Calculated properties

[DFT (PBEsol)] MgLu3O (space group Pm-3m): formation energy = -1.17 eV/atom
[HSE06 hybrid DFT] Na2Li2Zn2Se3S (space group Cm): bulk modulus = 36 GPa
[DFT-LDA] Ta₂O₅ (space group C2/m), at 9 GPa: volume = 12.7 Å³/atom; vs measured: Ta2O5 (Pmmm) at ambient pressure: volume 12.73 Å³/atom (diffraction)
[r2SCAN meta-GGA] GeSiCSn (space group P3m1) (remark: without LO-TO splitting): highest zone-center phonon frequency = 700 cm-1
[DFT (PBEsol)] AgPtEuGe₂ (space group I4̄m2) (remark: not the ground state): density = 10.34 g/cm³, mean distance to the nearest neighbour = 2.663 Å, lattice constant a = 4.327 Å, lattice constant c = 10.30 Å, mean distance from the Eu site to its 16 nearest neighbours = 3.330 Å
[DFT (PBEsol)] Ga4P3Sb (space group I-42m) (remark: doubtful): mean electronic relative permittivity = 12.56, long-wavelength refractive index (mean over directions) = 3.544
[LDA (VWN)] MgCsRbCl₄ (space group I4mm): calculated band gap = 4.50 eV
[HSE06 hybrid DFT] Cu8Co (space group I4/mmm): volume = 12.1 Å³/atom
[HSE06 hybrid DFT] MoTi₃ (space group P4/nmm) (remark: doubtful: the cell is unstable against strain in DFT): elastic constant C11 = 226.1 GPa, elastic constant C12 = 75.29 GPa, elastic constant C13 = 94.79 GPa, elastic constant C33 = 152.0 GPa, elastic constant C44 = -138.7 GPa
[r2SCAN meta-GGA] AlGa₂As₃ (space group Cmc2₁): volume = 22.8 Å³/atom
[DFT (PBEsol)] CrB-type ScSi (space group Cmcm): volume = 17.6 Å³/atom
[HSE06 hybrid DFT] Al₂CuPt (space group Cm) (remark: doubtful: it includes the strain energy of another functional's geometry): formation energy = -0.68 eV/atom